Computed values

triclinic C11H9BrN2O2 (P-1) was studied in r2SCAN+rVV10, where its shortest C–Br distance equals 1.91 angstrom.

monoclinic NpO2H2Cl (P2_1/m) was studied in r2SCAN+U, where its shortest O–H distance equals 0.97 angstrom, its shortest Np–O distance equals 2.42 angstrom and its shortest H–Cl distance equals 2.55 angstrom.

haydeeite (Cu3MgO6H6Cl2) was studied in r2SCAN+rVV10, where its effective DOS N_v (T = 300 K) equals 1.2e+20 per cm³, its ΔE to next VB (same spin) equals 0.32 eV and its energy spacing ΔE between the α- and β-spin valence-band tops equals 0.20 eV.

Within r²SCAN, triclinic BiHP4O12 (P-1) is found to have a bulk-to-shear modulus ratio of 1.25, a longitudinal wave speed c_L of 4.41 km/s, a shear wave velocity of 2.74 km/s, an average sound speed v_avg of 3.02 km/s, a θ_D of 385 K and a minimum lattice contribution to the thermal conductivity of 1.0 W/(m K).

Within HSE, triclinic Mo2MgAg4Te8O24 (P1) is found to have a maximum absolute local magnetic moment on Mo (atomic-sphere integration) of 0.42 μB.

Within r²SCAN, orthorhombic Mo3Nb2Ti3 (Immm) is found to have a ρλ product along the least favorable axis of 8.63 ×10⁻¹⁶ Ω m².

Experiment gives Y2AlSi2 (Immm) a volume of 20.17 Å³/atom (diffraction). Within r²SCAN, Y2AlSi2 (P4/mbm) is found to have a volume per atom of 20.2 Å3/atom.

Within r2SCAN+rVV10, tetragonal MnLiRbTe2 (I-4m2) is found to have a V_zz at the Rb nucleus of -0.50 ×10²¹ V/m², a quadrupole asymmetry parameter for rubidium of 0.00, a modulus of the rubidium nuclear quadrupole coupling e²Qq/h of 1.62 MHz, a position of the highest-frequency peak in the rubidium NQR spectrum of 0.810 MHz, a V_zz at the Li nucleus of 0.00 ×10²¹ V/m² and a V_zz at the Mn nucleus of 0.97 ×10²¹ V/m².